Q: What does DFT (LDA) give for wurtzite AlN with Mg on 25% of the cation sites and Ge on 25% of the cation sites (stress-free, one quasi-random Al24Mg12Ge12N48 cell) (remark: not checked against measurements)?
A: The unit-cell parameter a is 3.153 angstrom and the c lattice parameter is 5.048 angstrom.

Task: estimate the DFT-r2SCAN result for Pd$_{3}$Bi$_{2}$S$_{2}$ (I2$_{1}$3, no. 199).
Answer: a-axis lattice constant 8.390 angstrom
Measurements on it find a = 8.31 Å (cubic, chiral, 300 K, powder XRD).

Task: estimate the r2SCAN+rVV10 result for GaN, layered hexagonal, buckling suppressed by constraint, cation-site dopants Ca (33.3%) and Ta (16.7%) (σ = 0, single SQS configuration, Ga$_{24}$Ca$_{16}$Ta$_{8}$N$_{48}$) (remark: not checked against measurements).
Answer: unit-cell parameter a 3.673 angstrom and c lattice parameter 4.512 angstrom

Q: What does DFT-r2SCAN give for Hf$_{0.5}$Zr$_{0.5}$O$_{2}$:(Al,Ta) in the polar Pca2₁ phase, on 6.25% and 6.25% of cation sites respectively (σ = 0, single SQS configuration, Hf$_{14}$Zr$_{14}$Al$_{2}$Ta$_{2}$O$_{64}$) (remark: not checked against measurements)?
A: The unit-cell parameter a is 5.274 angstrom, the unit-cell parameter b is 5.010 angstrom and the c lattice parameter is 5.052 angstrom.

Task: estimate the DFT-PBEsol result for layered hexagonal phase of AlN with a dysprosium cation fraction of 16.7%, constrained to stay flat (σ = 0, single SQS configuration, Al$_{40}$Dy$_{8}$N$_{48}$) (remark: not checked against measurements).
Answer: unit-cell parameter a 3.408 angstrom and c lattice parameter 4.374 angstrom

Task: estimate the DFT-r2SCAN result for layered hexagonal GaN (layers constrained to be planar) with 16.7% of the cations replaced by Sc atoms that fill adjacent basal planes one after another (Ga$_{40}$Sc$_{8}$N$_{48}$ cell at its equilibrium lattice parameters).
Answer: unit-cell parameter a 3.396 angstrom and c lattice parameter 4.580 angstrom

Task: estimate the DFT-PBEsol result for rock salt ZnO with Mg on 75% of the cation sites (stress-free, one quasi-random Mg36Zn12O48 cell) (remark: not checked against measurements).
Answer: unit-cell parameter a 4.228 angstrom

Q: What does DFT (LDA) give for layered hexagonal (held flat) Al0.67Sc0.33N with P on 8.33% of the anion sites (stress-free, one quasi-random Al32Sc16P4N44 cell) (remark: not checked against measurements)?
A: The unit-cell parameter a is 3.455 angstrom and the c lattice parameter is 4.351 angstrom.

Task: estimate the DFT-r2SCAN result for Mg and Ti co-doped wurtzite AlN (16.7% and 16.7% of cation sites, respectively) ((0001)-oriented film at -3% biaxial strain, single Al$_{32}$Mg$_{8}$Ti$_{8}$N$_{48}$ special quasirandom structure) (remark: not checked against measurements).
Answer: unit-cell parameter a 3.094 angstrom and c lattice parameter 5.139 angstrom

Q: What does RPBE give for 1T-rhodium ditelluride (P$\bar{3}$m1, no. 164) (remark: without dispersion, so weakly bound layers or chains may lie too far apart)?
A: The a-axis lattice constant is 3.993 angstrom and the unit-cell parameter c is 5.672 angstrom.
As measured, RhTe2 (P-3m1) has a = 3.92, c = 5.41 Å (CdI2 type, high-temperature form).

Q: What does r2SCAN+rVV10 give for rock salt GaN with Dy on 33.3% of the cation sites (stress-free, one quasi-random Ga32Dy16N48 cell) (remark: not checked against measurements)?
A: The unit-cell parameter a is 4.572 angstrom.

Task: estimate the DFT (LDA) result for RP-phase Sr$_{2}$TiO$_{4}$ ((001) film at +3% biaxial strain, space group Aea2, the ideal Ruddlesden-Popper cell's axes a ≤ b) (remark: not checked against measurements; functionals give different space groups).
Answer: cell parameter a 3.949 angstrom, b lattice parameter 3.949 angstrom, unit cell parameter c 12.121 angstrom, V per formula unit 94.53 Å^3 and mean metal–anion–metal bridging angle between octahedra 175.7 deg

Task: estimate the RPBE result for Heusler MgNi$_{2}$In.
Answer: a-axis lattice constant 6.261 angstrom
Experiment gives it a = 6.167 Å (Cu2MnAl type).

Q: What does DFT-r2SCAN give for Mg and Hf co-doped wurtzite GaN (8.33% and 8.33% of cation sites, respectively) (σ = 0, single SQS configuration, Ga$_{40}$Mg$_{4}$Hf$_{4}$N$_{48}$) (remark: not checked against measurements)?
A: The unit-cell parameter a is 3.235 angstrom and the c lattice parameter is 5.202 angstrom.

Q: What does r2SCAN+rVV10 give for polar orthorhombic (Pca21) Hf0.5Zr0.5O2 with La on 12.5% of the cation sites and compensating vacancies on 3.12% of the O sites ((001) film at +2% biaxial strain, one quasi-random Hf14Zr14La4O62 cell) (remark: not checked against measurements; the polar phase is strongly distorted)?
A: The unit-cell parameter a is 5.393 angstrom, the unit-cell parameter b is 5.214 angstrom and the c lattice parameter is 5.096 angstrom.

Q: What does r2SCAN+rVV10 give for polar orthorhombic (Pca21) HfO2 with Al on 3.12% of the cation sites and F on 1.56% of the anion sites (stress-free, one quasi-random Hf31AlO63F cell) (remark: not checked against measurements)?
A: The unit-cell parameter a is 5.235 angstrom, the unit-cell parameter b is 5.007 angstrom and the c lattice parameter is 5.041 angstrom.

Q: What does r2SCAN+rVV10 give for perovskite SrTiO3 with 3 La for Sr and 3 Al for Ti in 8 formula units (one quasi-random cell, stress-free, space group P1, pseudocubic axes a ≤ b ≤ c) (remark: not checked against measurements)?
A: The cell parameter a is 3.840 angstrom, the b lattice parameter is 3.840 angstrom, the unit cell parameter c is 3.877 angstrom, the V per formula unit is 57.18 Å^3 and the mean metal–anion–metal bridging angle between octahedra is 171.0 deg.

Task: estimate the r2SCAN+rVV10 result for cubic (zinc blende) GaN with compensating V$_{cation}$ and V_N at 4.17% and 4.17% of their respective sublattices (Ga$_{46}$N$_{46}$ cell at its equilibrium lattice parameters).
Answer: unit-cell parameter a 4.502 angstrom

Q: What does DFT-r2SCAN give for Ta$_{3}$Be$_{2}$ (P4/mbm, no. 127)?
A: The a-axis lattice constant is 6.4956 angstrom and the unit-cell parameter c is 3.3338 angstrom.
In the lab, it shows a = 6.5, c = 3.32 Å (U3Si2 type).

Task: estimate the DFT (LDA) result for Sn-substituted anatase TiO$_{2}$ (3 Sn on Ti sites per 8 formula units) (single quasirandom supercell with P2 symmetry at zero stress, a ≤ b along the ideal anatase axes) (remark: not checked against measurements).
Answer: cell parameter a 3.806 angstrom, b lattice parameter 3.806 angstrom, unit cell parameter c 9.950 angstrom and V per formula unit 36.03 Å^3

Q: What does r2SCAN+rVV10 give for the perovskite modification of SrZrO$_{3}$ (+2% biaxial strain in the (001) film plane, Pnma symmetry, axes of the pseudocubic cell with a ≤ b) (remark: not checked against measurements)?
A: The cell parameter a is 4.182 angstrom, the b lattice parameter is 4.182 angstrom, the unit cell parameter c is 4.046 angstrom, the V per formula unit is 70.77 Å^3 and the mean metal–anion–metal bridging angle between octahedra is 156.5 deg.

Q: What does DFT-PBEsol give for the perovskite modification of CaHfO$_{3}$ (film orientation: (111), biaxial strain: +2%, SG: P21/c, axes: pseudocubic, a ≤ b ≤ c) (remark: not checked against measurements)?
A: The cell parameter a is 3.990 angstrom, the b lattice parameter is 3.990 angstrom, the unit cell parameter c is 4.021 angstrom, the V per formula unit is 63.93 Å^3, the mean metal–anion–metal bridging angle between octahedra is 146.4 deg and the largest absolute difference between a cell angle and 90° is 1.9 deg.

Q: What does DFT-r2SCAN give for a random fcc Au0.5Pd0.5 alloy?
A: The a-axis lattice parameter is 4.016 angstrom, the mean Au-Au bond distance is 2.864 angstrom, the mean Au-Pd bond distance is 2.836 angstrom and the mean Pd-Pd bond distance is 2.824 angstrom.

Task: estimate the r2SCAN+rVV10 result for a SrTiO$_{3}$/CaHfO$_{3}$ superlattice (perovskite structure, (001) orientation) (1 and 1 cation planes in turn, stress-free, space group Pc, pseudocubic axes a ≤ b) (remark: not checked against measurements).
Answer: cell parameter a 3.959 angstrom, b lattice parameter 3.959 angstrom, unit cell parameter c 3.938 angstrom, V per formula unit 61.73 Å^3, mean metal–anion–metal bridging angle between octahedra 155.7 deg and largest absolute difference between a cell angle and 90° 0.5 deg